First-principles data

Within MACE-MPA-0 (machine-learned potential), monoclinic Si7C [Pm, no. 6] (+1% isotropic strain within the (100) plane) is found to have a volume of 18.0 Å³/atom.

Within PBEsol+D3, InB6As7 [R3] is found to have a theoretical smallest direct gap of 2.231 eV.

monoclinic CCl3F3Si [C2/m, no. 12] was studied in PET-MAD-S 1.6+D3(BJ) (machine-learned potential), where its volume equals 20.5 Å³/atom. Measurements on CCl3F3Si (C2/m) find a volume of 21.24 Å³/atom (diffraction).

Within PBEsol, hexagonal Mn5Pt [P-62m, no. 189] (remark: without LO-TO splitting) is found to have a highest zone-center phonon of 285 cm-1.

V3Ru3Ga2 [R3m] was studied in PBEsol (remark: doubtful: the average over energy may be far from the value at the Fermi level itself, and can even change the other way), where its density of states within about 0.2 eV of the Fermi level equals 0.649 states/eV per atom.

Within HSE06, AgAlTe2 [Amm2] (remark: doubtful: it includes the strain energy of another functional's geometry) is found to have an energy relative to the I-42d order of 116.8 meV/atom.

cubic CuPtAgAl [F-43m, no. 216] was studied in PBEsol+SOC, where its density of states within about 0.2 eV of the Fermi level equals 0.333 states/eV per atom.

Within PET-MAD-S 1.6 (machine-learned potential), orthorhombic PdGeS [Pca21, no. 29] (remark: without LO-TO splitting) is found to have a highest zone-center phonon of 341 cm-1.